Calculated properties

At the rev-vdW-DF2 level, ZrTaMo2S8 (space group Pmm2) (+2% biaxial strain in the (010) plane) shows a density of states within about 0.4 eV of the Fermi level of 0.546 states/eV per atom, an energy relative to the unstrained cell of 9.890 meV/atom and a mean in-plane stress, positive in tension of 4.193 GPa.

According to r2SCAN+rVV10, Hf3Ni (space group Cmcm) (remark: doubtful: it includes the strain energy of another functional's geometry) has an energy of formation of -0.23 eV/atom.

According to r²SCAN, hexagonal Ti$_2$GeN (space group P6$_3$/mmc, #194) (+2.25% shear strain between [0001] and [1-100]) has a density of states within about 0.2 eV of the Fermi level of 0.505 states/eV per atom, an energy relative to the unstrained cell of 2.644 meV/atom and a shear stress of 2.926 GPa.

At the HSE06 level, orthorhombic VKHFCl$_2$ (space group Pmmm, #47) shows a calculated band gap of 0.00 eV.

According to HSE06, Ba4PTe2Br (space group I4/mmm) has a calculated band gap of 1.56 eV.

According to HSE06, RuScSr₂O₆ (space group #123) (P4/mmm configuration, 67% heteroatomic pairs) has a calculated band gap of 0.00 eV.

At the r²SCAN level, monoclinic PtGe$_6$S$_2$Se$_5$ (space group C2/m, #12) (at 2 GPa) (remark: doubtful: it relaxed to a cell whose proportions differ from the given one's by over 8%) shows a calculated band gap of 0.11 eV.

According to PET-MAD-S 1.6 (machine-learned potential), η-Sn$_4$Au (space group Ccce, #68) (started as Ccce) has a volume of 25.6 Å³/atom. As measured, Sn4Au (Aea2) has a volume of 24.84 Å³/atom (diffraction).